Calculated properties

Crystal	Symmetry	Case	Theory	Average volume per atom [Å³/atom]	experiment
calcium carbonate	Pnma, orthorhombic	ε$_{biax}$ = +1.6% in the (001) plane	SevenNet-0+D3(BJ) (machine-learned potential)	12.6	unstrained CaCO3 (Pnma): volume = 12.53 Å³/atom (diffraction)
LuInGa$_2$O$_6$	R3, rhombohedral	-	MACE-MPA-0 (machine-learned potential)	11.7	-
GaYBN$_3$	P3m1, trigonal	-	MACE-MPA-0 (machine-learned potential)	11.8	-
TiWRu$_2$	P4/mmm, tetragonal	ε$_{biax}$ = -3% in the (001) plane	r2SCAN	14.2	-
alpha-elemental tantalum	-	-	PBE	18.3	volume = 18.06 Å³/atom (diffraction)
Mn$_2$PtNi$_5$	P4/mmm, tetragonal	uniaxial [100] strain of -1%	PET-OMat-S (machine-learned potential)	11.9	-
TaSbCl	P3m1, trigonal	-	PBE+D3(BJ)	21.4	-
bcc elemental iron	-	ε$_{biax}$ = +1% in the (001) plane	MEAM (force field)	11.8	unstrained Fe (Im-3m): volume = 11.78 Å³/atom (298 K, diffraction)
NbWMo$_2$S$_8$	Pmm2, orthorhombic	uniaxial [100] strain of -1%	GFN1-xTB (tight binding)	17.0	-
Cs$_2$PbMgBr$_6$	P4/mmm, tetragonal	-	r2SCAN	36.9	-
NbSi7C8	P3m1	+1.5% biaxial strain in the (0001) plane	PBEsol	11.1	-
K2LuCuI6	Fm-3m, no. 225	-	PBE	40.3	-
cubic perovskite lead(II) titanate	-	optimized from Pm-3m input geometry	PBE	12.5	PbTiO3 (P4mm): volume = 12.67 Å³/atom (158 K, diffraction)
Pb$_4$S$_3$Se	R-3m, rhombohedral	uniaxial [0001] strain of -0.8%	PBEsol	26.2	-
Ga$_2$Al$_3$As$_5$	R3m, rhombohedral	-	LDA	22.3	-
Cd$_2$PI	R3m, rhombohedral	-	PET-OMat-S+D3(BJ) (machine-learned potential)	31.2	-